Q: What does PBE give for orthorhombic Pt3Cd3In2 [Pmm2] (in the Pt3Cd3Ge2 lattice)?
A: The DOS within ~0.2 eV of EF is 0.310 states/eV per atom.

Task: estimate the r²SCAN result for tetragonal Au2Cu2InBi [I4mm].
Answer: crystal density 12.31 g cm⁻³, mean NN distance 2.699 Å, lattice constant a 4.181 Å, unit-cell parameter c 13.04 Å and mean distance d_avg of the 9 nearest atoms from the Bi site 2.960 Å

Task: estimate the PBEsol result for trigonal PtRu2 [P-3m1].
Answer: volume 13.9 Å^3/atom

Q: What does PET-OMat-S (machine-learned potential) give for monoclinic Hf5TaN6 [P2/m]?
A: The volume is 11.5 Å^3/atom.

Task: estimate the PBE result for orthorhombic CoPt3Cu3 [Imm2] ((001) plane strained biaxially by +2.25%).
Answer: DOS within ~0.2 eV of EF 1.158 states/eV per atom, spin polarization near the Fermi level -43.48 % and highest spin magnetic moment among all atomic sites 1.821 Bohr magnetons

Task: estimate the PBEsol result for tetragonal CuAlGeSe4 [I-4] ((100) plane strained biaxially by +1%) (remark: doubtful).
Answer: electron band mass 0.14 m_0

Task: estimate the PBE result for tetragonal La2NiIn5Ga5 [I-4m2].
Answer: lattice constant a 4.611 Å, unit-cell parameter c 29.14 Å, crystal density 6.749 g cm⁻³, mean NN distance 2.775 Å, shortest bond length from Ni to its first coordination sphere 2.621 Å and distance from Ni to its farthest first-shell neighbor 2.622 Å

Q: What does LDA give for orthorhombic tridymite (SiO2) [C222_1] (+1% [010] uniaxial strain)?
A: The electron band mass is 0.69 m_0.
Measurements on SiO2 (amorphous) find an electron mass of 0.5 m_e (film, tunnelling effective mass, thermally grown thin oxide, Fowler-Nordheim tunnelling).

Task: estimate the PBEsol result for α-cristobalite GeO2 [P41212] (remark: without LO-TO splitting).
Answer: ω_max(Γ) 908 cm^-1
Experiment gives GeO2 (rutile, P42/mnm) a highest zone-centre phonon of 870 cm⁻¹ (single crystal, nonpolarized backscattering Raman).

Q: What does HSE06@PBE give for Ge3Si5 [Cm] (at 8 GPa)?
A: The calculated energy band gap is 0.74 eV.

Task: estimate the PBE+D3(BJ) result for trigonal ordered MoSe0.5Te1.5 [P3m1] ((0001) plane strained biaxially by -0.75%).
Answer: electron band mass 0.45 m_0

Q: What does PW91 give for tetragonal RuNi [P4/mmm]?
A: The DOS within ~0.2 eV of EF is 1.366 states/eV per atom and the average electron speed at the Fermi level is 3.773 10⁵ m/s.